First-principles data

Calculations on Br2ClCsSn (space group P4/mmm) with MACE-MPA-0+D3(BJ) (machine-learned potential) yield an incompressibility of 21 GPa.
Calculations on As3Fe4Li4P (space group Amm2) with MACE-MPA-0 (machine-learned potential) yield an incompressibility of 69 GPa.
With DFT (PBEsol), we obtain for Ni (space group Fm-3m) an incompressibility of 231 GPa. When Ni (Fm-3m) is measured, the bulk modulus is 176 GPa (fcc, polycrystal).
With PET-OMat-S (machine-learned potential), we obtain for AlB2-type BaGa2 an incompressibility of 33 GPa.
With rev-vdW-DF2, we obtain for NbWMo2S8 (space group Pmm2) an incompressibility of 64 GPa.
With MACE-MPA-0 (machine-learned potential), we obtain for AuPdIn8 (space group C222) an incompressibility of 42 GPa.
With SevenNet-0+D3(BJ) (machine-learned potential), we obtain for CdO3Ti (space group R3c) an incompressibility of 132 GPa. In the lab, CdO3Ti (phase not stated) shows a bulk modulus of 214 GPa.
Calculations on L12 Co3Pd with DFT (PBEsol) yield an incompressibility of 220 GPa.
With MACE-MPA-0+D3(BJ) (machine-learned potential), we obtain for Sb3ScSe2Te4 (space group R3m) an incompressibility of 33 GPa.
With SevenNet-l3i5 (machine-learned potential), we obtain for Al2BiLaO6 (space group P4/mmm) an incompressibility of 205 GPa.
With PET-MAD-S 1.6 (machine-learned potential), we obtain for Ga3N8Nb3 (space group Pm) an incompressibility of 119 GPa.
With DFT (PBE), we obtain for In2Te5 (space group I4/m) an incompressibility of 13 GPa.
Calculations on SrCaHf2O6 (space group P4/mmm) with MACE-MPA-0 (machine-learned potential) yield an incompressibility of 167 GPa.
Calculations on LiNbO6Sr3 (space group R-3c) with r²SCAN+D3(BJ) yield an incompressibility of 104 GPa.
With vdW-DF-C09, we obtain for B2NP (space group P-6m2) an incompressibility of 106 GPa.
With r2SCAN meta-GGA, we obtain for Bi2CaMg2 (space group P-3m1) an incompressibility of 39 GPa. As measured, Bi2CaMg2 (P-3m1) has a bulk modulus of 37 GPa (synchrotron XRD in a diamond anvil cell).